With HSE12, we obtain for NiAs-type SnAu (+1% strain along the [0001] axis, no transverse cell relaxation) a lowest optical phonon at the zone centre (negative if imaginary) of 52.33 cm⁻¹.

With HSE06, we obtain for NiRuHfSc (space group F-43m, No. 216) a lowest optical phonon at the zone centre (negative if imaginary) of 145.6 cm⁻¹.

With PET-OMat-S (machine-learned potential), we obtain for ZnPtRhTa (space group I-4m2, No. 119) a lowest optical phonon at the zone centre (negative if imaginary) of 121.2 cm⁻¹.

Calculations on SiH3I (space group Pmn21, No. 31) (constrained to the SiH3Br lattice) with HSE06+D3 yield a lowest optical phonon at the zone centre (negative if imaginary) of 29.59 cm⁻¹.

With r²SCAN, we obtain for PbScMg2 (space group P4/mmm, No. 123) a lowest optical phonon at the zone centre (negative if imaginary) of 122.2 cm⁻¹.

With HSE06, we obtain for Si4GeSn3 (space group Pmm2, No. 25) ((010) biaxial strain, ε = +0.8%) a lowest optical phonon at the zone centre (negative if imaginary) of 70.62 cm⁻¹.

Calculations on CdZnSi2As4 (space group I-4) with PBEsol+D3 yield a lowest optical phonon at the zone centre (negative if imaginary) of 53.74 cm⁻¹.

Calculations on MoN2 (space group Fd-3m) with PET-MAD-S 1.6 (machine-learned potential) yield a lowest optical phonon at the zone centre (negative if imaginary) of -64.58 cm⁻¹.

Calculations on CoAsO4 (space group C2/m, No. 12) with r2SCAN+D3(BJ) yield a lowest optical phonon at the zone centre (negative if imaginary) of 242.0 cm⁻¹.

Calculations on silver aluminum telluride (AgAlTe2) (space group P42/m, No. 84) with WC yield a lowest optical phonon at the zone centre (negative if imaginary) of 16.01 cm⁻¹.

Calculations on Pd2In2AuSb (space group R-3m, No. 166) with PBEsol yield a lowest optical phonon at the zone centre (negative if imaginary) of 40.47 cm⁻¹, a resistivity from phonons at 300 K (in the basal plane) of 25.30 μΩ cm, a resistivity from phonons at 300 K (along c) of 66.00 μΩ cm, an electron-phonon coupling constant λ of 1.282 and an electrons' mean free path at 300 K of 4.278 nm.

With HSE06, we obtain for fluorite-type cobalt disilicide (space group Fm-3m, No. 225) a lowest optical phonon at the zone centre (negative if imaginary) of 340.7 cm⁻¹.

With MACE-MPA-0 (machine-learned potential), we obtain for PtLaAl (space group P4/nmm, No. 129) a lowest optical phonon at the zone centre (negative if imaginary) of 60.76 cm⁻¹.

With PET-OMAD-S+D3(BJ) (machine-learned potential), we obtain for CaGa2S2Te2 (space group C2) a lowest optical phonon at the zone centre (negative if imaginary) of 46.58 cm⁻¹.

With r²SCAN, we obtain for NiMgO2 (space group I41/amd, No. 141) ((001) biaxial strain, ε = +1%) (remark: not the ground state) a lowest optical phonon at the zone centre (negative if imaginary) of 194.9 cm⁻¹.

Calculations on 2H-germanium with PET-OMAD-S (machine-learned potential) yield a lowest optical phonon at the zone centre (negative if imaginary) of 59.75 cm⁻¹, a mean lattice thermal conductivity at 300 K of 31.39 W/(m K), a lattice thermal conductivity across the c axis at 300 K of 31.67 W/(m K), a lattice thermal conductivity along the c axis at 300 K of 30.83 W/(m K) and a mean lattice thermal conductivity at 300 K with a single isotope of each element of 34.65 W/(m K). Experiment gives Ge (Fd-3m) a thermal conductivity of 60 W/(m K) (bulk) and a thermal conductivity of 59 W/(m K) (300 K). Experiment gives Ge (phase not stated) a thermal conductivity of 58 W/(m K) (crystalline, natural isotopic composition).

Calculations on alpha-lithium iodate with r²SCAN yield a lowest optical phonon at the zone centre (negative if imaginary) of 95.94 cm⁻¹, a mean lattice thermal conductivity at 300 K of 2.220 W/(m K), a lattice thermal conductivity across the c axis at 300 K of 2.151 W/(m K), a lattice thermal conductivity along the c axis at 300 K of 2.358 W/(m K) and a mean lattice thermal conductivity at 300 K with a single isotope of each element of 2.224 W/(m K). In experiments on LiIO3 (P63), the thermal conductivity is 0.65 W/(m K) (α, single crystal, along c) and the thermal conductivity is 1.27 W/(m K) (in the basal plane, 298 K).

Calculations on CuRh5 (space group P4/mmm, No. 123) (at 4 GPa) with PET-OMat-S (machine-learned potential) yield a lowest optical phonon at the zone centre (negative if imaginary) of 91.78 cm⁻¹.

With PBEsol, we obtain for BiAlZn2O6 (space group R3, No. 146) a lowest optical phonon at the zone centre (negative if imaginary) of 105.6 cm⁻¹.

Calculations on Pt3Nb (space group Pm-3m, No. 221) (constrained to the NbRh3 lattice) with optPBE-vdW yield a lowest optical phonon at the zone centre (negative if imaginary) of 124.2 cm⁻¹.

Calculations on LaHCl2 (space group P63/mmc, No. 194) with rVV10 yield a lowest optical phonon at the zone centre (negative if imaginary) of 25.75 cm⁻¹.

Calculations on Pb2Sn2S3Se (space group R-3m) with PBEsol yield a lowest optical phonon at the zone centre (negative if imaginary) of 39.54 cm⁻¹.

Calculations on silver indium selenide (AgInSe2) (space group P3m1, No. 156) with PBEsol yield a lowest optical phonon at the zone centre (negative if imaginary) of 26.30 cm⁻¹.

Calculations on Fe3MoSi2 (space group P4/mmm, No. 123) (uniaxially strained by +1.6% along [001]) with PBEsol yield a lowest optical phonon at the zone centre (negative if imaginary) of 141.1 cm⁻¹.

Calculations on RhYC2 (space group Amm2, No. 38) with PBEsol yield a lowest optical phonon at the zone centre (negative if imaginary) of 159.7 cm⁻¹.

Calculations on L12 Ni3Mn (space group Pm-3m, No. 221) with HSE12s yield a lowest optical phonon at the zone centre (negative if imaginary) of 194.4 cm⁻¹.

Calculations on Co4LuY3 (space group Cm, No. 8) (at 5 GPa) with PBEsol yield a lowest optical phonon at the zone centre (negative if imaginary) of 90.51 cm⁻¹.

With PBEsol, we obtain for MoSi2-type Au2Al (space group I4/mmm) (-0.8% uniaxial strain along [110]) a lowest optical phonon at the zone centre (negative if imaginary) of 88.42 cm⁻¹.

With PBEsol, we obtain for Ni3Nb2Mg (space group P4/mmm, No. 123) (+1.6% equibiaxial strain in (001), other strain components zero) a lowest optical phonon at the zone centre (negative if imaginary) of 91.71 cm⁻¹.

Calculations on AuCo2MnN (space group P4/mmm, No. 123) with PET-OMat-S (machine-learned potential) yield a lowest optical phonon at the zone centre (negative if imaginary) of 132.6 cm⁻¹.

Calculations on SnMg2Cs4Si (space group Amm2, No. 38) with LC-ωPBE+SOC yield a lowest optical phonon at the zone centre (negative if imaginary) of 34.82 cm⁻¹.

With PBEsol, we obtain for ZnMgSSe (space group R3m, No. 160) ((10-10) biaxial strain, ε = +3%) a lowest optical phonon at the zone centre (negative if imaginary) of 38.49 cm⁻¹.